Calculated properties

monoclinic CrMnB8 (P2/m, #10) / MS2 / average DOS within approximately ±0.2 eV of the Fermi level 0.086 states/eV per atom / spin polarization near the Fermi level 1.22 % / maximum local spin moment 0.590 μ_B
tetragonal Cs2InGaSe4 (I-42m, #121) / MACE-MPA-0 (machine-learned potential) / formation energy from the elements -0.9 eV atom⁻¹
zinc-blende ZnSe (F-43m) / PBEsol / unit-cell parameter a 5.638 angstrom / density 5.350 g/cm^3 / average nearest-neighbor distance 2.441 angstrom / shortest Zn–X distance (X in the first shell) 2.441 angstrom / maximum first-shell Zn–neighbour separation r_max 2.441 angstrom [lab value: a = 5.669 Å (cubic), density 5.27 g/cm³ (300 K)]
hexagonal Ir3Ni3GeSi2 (P-6, #174), -1.5% biaxial strain in the (0001) plane / PBE / relative change in the (0001) interplanar spacing 1.771 %
hexagonal SbTaAs2F2 (P-6m2, #187) / LDA / average DOS within approximately ±0.2 eV of the Fermi level 0.277 states/eV per atom
trigonal YAlBN3 (P3m1, #156) / LDA / hole conductivity effective mass (directional harmonic mean) 0.835 m_e
orthorhombic Ni5AgSn2 (Amm2, #38) / vdW-DF-cx / average DOS within approximately ±0.2 eV of the Fermi level 0.660 states/eV per atom
monoclinic WMoO6 (P21/m, #11) / LDA / calculated smallest direct gap 1.817 eV
tetragonal KLaZr2Se6 (P4/mmm, #123), at 6 GPa / PET-OMat-S (machine-learned potential) / cell volume per atom 26 A^3/atom
orthorhombic MgZn3O4 (Amm2, #38), -3.6% biaxial strain in the (010) plane, other dimensions held / PBEsol / electron band mass 0.23 m_e
orthorhombic W2Ag (Fmmm, #69), +0.75% uniaxial strain along [100] / SCAN / average DOS within approximately ±0.2 eV of the Fermi level 0.673 states/eV per atom / Fermi velocity averaged over the Fermi surface 5.416 10⁵ m/s
In2GaAlSe6 (P-6m2) / r2SCAN (remark: doubtful) / arithmetic mean of the Voigt and Reuss shear moduli 23.85 GPa / modulus of elasticity (Hill average) 63.91 GPa / C11 93.59 GPa / C12 68.66 GPa / C13 37.72 GPa / C33 123.2 GPa
orthorhombic Ni2GaAs (Pmn21, #31), +2% uniaxial strain along [010] / PBE / unit-cell parameter a 3.432 angstrom / b-axis length 5.559 angstrom / unit-cell edge length c 5.821 angstrom / density 7.837 g/cm^3 / average nearest-neighbor distance 2.376 angstrom / shortest Ni–X distance (X in the first shell) 2.336 angstrom
La2HfN2S2 (P-6m2) / PBE (remark: doubtful: the gap is so narrow that the bands may be inverted) / electron band mass 0.19 m_e
RuPt (P4/mmm), +1.6% biaxial strain in the (001) plane, other dimensions held / r2SCAN (remark: without LO-TO splitting) / highest optical phonon frequency at Γ 186 cm⁻¹
B2 NiAl (Pm-3m, #221), -0.75% biaxial strain in the (111) plane / PBE / calculated energy band gap 0.0 eV [lab value: unstrained NiAl (CsCl structure, Pm-3m): band gap 0 eV (metallic, no gap)]
orthorhombic MgSiN2 (Pna21), -0.8% biaxial strain in the (001) plane / PET-OMat-S (machine-learned potential) / cell volume per atom 11 A^3/atom
monoclinic Si3Ge3N8 (Pm, #6), -1.5% biaxial strain in the (001) plane / PBEsol / cell volume per atom 11 A^3/atom
hexagonal Zr4AlPb (P-6m2, #187) / rSCAN / average DOS within approximately ±0.2 eV of the Fermi level 0.787 states/eV per atom
monoclinic W2Mo2S3Te5 (Pm, #6), -3.6% biaxial strain in the (001) plane, other dimensions held / optB88-vdW (remark: doubtful: the gap is so narrow that the bands may be crossed or inverted) / calculated energy band gap 0.1 eV
tetragonal LiBaGaP2 (I-4m2, #119), +2% uniaxial strain along [001], other dimensions held / PBE+D3 / hole conductivity effective mass (directional harmonic mean) 0.246 m_e / E_strain 2.310 meV per atom / uniaxial stress (tension positive) 1.798 GPa
tetragonal PbZn2PSb (P4mm, #99), at 1 GPa / LDA / average DOS within approximately ±0.2 eV of the Fermi level 0.386 states/eV per atom
D023 ZrAl3 / PBE / formation energy from the elements -0.5 eV atom⁻¹ [lab value: formation enthalpy -196 kJ/mol, or -0.5079 eV/atom (Knudsen effusion)]
MoAl2 (I41/amd), +1% biaxial strain in the (001) plane / PBE / cell volume per atom 15 A^3/atom
TaZrTiS6, sheet / PW91 / formation energy from the elements -1.4 eV atom⁻¹
orthorhombic HfWO4 (Cmmm, #65), -3% uniaxial strain along [001], other dimensions held / PBEsol / average DOS within approximately ±0.2 eV of the Fermi level 0.645 states/eV per atom
trigonal TaMo2N3 (P-3m1, #164), at 6 GPa / PBEsol / cell volume per atom 10 A^3/atom
orthorhombic GeSi3O8 (Cmmm, #65) / rSCAN / calculated smallest direct gap 4.269 eV
tetragonal TeMoO6 (P4/mmm, #123) / PET-MAD-S 1.6 (machine-learned potential) / bulk elastic modulus 201 GPa
monoclinic PbGe2SiO8 (C2, #5), -0.5% uniaxial strain along [100] / PBE / cell volume per atom 16 A^3/atom
monoclinic Ge (C2/m, #12), at 1.5 GPa / PBE (remark: doubtful: it includes the strain energy of another functional's geometry) / enthalpy relative to the diamond phase 287.3 meV per atom
monoclinic Ga4AlPAs4 (Cm, #8) / PET-OMat-S+D3(BJ) (machine-learned potential) / formation energy from the elements -0.3 eV atom⁻¹